Computed values

* LiRhSe2 [P-3m1], at 4 GPa: PBEsol+DMFT largest lasting magnetic moment of any d shell in the paramagnetic regime 0.033 Bohr magnetons, largest instantaneous d-shell magnetic moment 1.162 Bohr magnetons
* Cr8Co [I4/mmm], +4.5% biaxial strain in the (001) plane: PBEsol+DMFT largest lasting magnetic moment of any d shell in the paramagnetic regime 0.999 Bohr magnetons, largest instantaneous d-shell magnetic moment 2.074 Bohr magnetons
* ordered Ta0.2Nb0.8W [P4/mmm]: PBEsol cell volume per atom 16.5 Å3/atom
* La2Y4Li5Cd [I4/mmm]: r²SCAN N(E) within ~0.4 eV of EF 1.087 states/eV per atom
* MgBe3Te4 [P-43m]: PBEsol calculated band gap 1.98 eV
* BaSrAgBi [F-43m], (111) in-plane biaxial strain of +1%: PBEsol energy relative to the unstrained structure 1.154 meV per atom, average in-plane stress (tensile positive) 0.609 GPa
* Ta4Os2NiPdSn4 [I-4], under biaxial strain of +3% in the (001) plane, other dimensions fixed: HSE06 average electron effective mass 0.71 m_0
* CdBi2O6 [C2], at the lattice parameters of ZnBi2O6: HSE06 calculated band gap 0.43 eV
* GeAsSe [Pnna], (001) in-plane biaxial strain of +1.5%: r²SCAN+D3(BJ) a-axis lattice constant 5.158 Å, lattice constant b 10.33 Å, unit cell dimension c 11.71 Å, theoretical density 4.824 g/cc, average nearest-neighbor distance 2.402 Å, distance from germanium to the closest atom in its first coordination shell 2.364 Å; vs observed: GeAsSe (Pnna): a = 5.062, b = 10.117, c = 11.687 Å (diffraction, on the paper's own axes); unstrained GeAsSe (Pnna): density = 5.03 g/cm³ (X-ray density, X-ray diffraction)
* zinc indium selenide (ZnIn2Se4) [P-42m]: PBEsol Debye characteristic temperature from elastic data 214.6 K
* Zr2InN [P63/mmc], +1.6% biaxial strain in the (0001) plane: r²SCAN a-axis lattice constant 3.346 Å, unit cell dimension c 14.70 Å, theoretical density 7.252 g/cc, average nearest-neighbor distance 2.496 Å, distance from nitrogen to the closest atom in its first coordination shell 2.287 Å, longest N–neighbour distance in the first coordination sphere 2.287 Å; vs observed: unstrained Zr2InN (MAX phase, P63/mmc): a = 3.27, c = 14.83 Å; unstrained Zr2InN (P63/mmc): density = 7.53 g/cm³ (theoretical density from lattice parameters)
* ScWFe [Imma]: MACE-MPA-0 (machine-learned potential) formation enthalpy -0.05 eV atom⁻¹
* TiMo3W2PtCu [Pm]: HSE06 N(E) within ~0.2 eV of EF 0.646 states/eV per atom
* MgHgS2 [P3m1], at 2 GPa: PBEsol cell volume per atom 23.3 Å3/atom
* rutile magnesium fluoride, (110) in-plane biaxial strain of +3%: HSE06 calculated minimum direct band gap 9.091 eV; vs observed: unstrained MgF2 (P42/mnm): optical gap = 11.8 eV (single crystal, approximate one-photon absorption edge)
* Zr2MoSi2 [P4/mbm]: PET-OMAD-S (machine-learned potential) incompressibility 156 GPa
* Zn7S5SeTe [R3m], +0.5% uniaxial strain along [0001]: PET-MAD-S 1.6 (machine-learned potential) cell volume per atom 21.3 Å3/atom
* CdSn3TeSe3 [Amm2]: HSE06 calculated band gap 0.00 eV
* BaSnCl4 [P4/mmm]: LDA lowest optical-branch frequency at the BZ center (negative for an imaginary mode) 44.78 cm^-1
* ScSnBr5 [Immm]: WC calculated minimum direct band gap 2.196 eV
* B2AsSb [R3m]: HSE06 cell volume per atom 15.7 Å3/atom
* HgZn6Te7 [I-4m2]: r²SCAN a-axis lattice constant 4.364 Å, unit cell dimension c 43.39 Å, theoretical density 5.972 g/cc, average nearest-neighbor distance 2.664 Å
* CsKSn2As2 [P3m1]: PET-OMat-S+D3(BJ) (machine-learned potential) (remark: without LO-TO splitting) ω_max(Γ) 216 cm^-1
* InGaS3 [Cmc2_1], (010) in-plane biaxial strain of +2.4%: HSE06+D3(BJ) calculated band gap 2.44 eV; vs observed: unstrained InGaS3 (P61): band gap = 2.73 eV (imaging spectroscopic ellipsometry)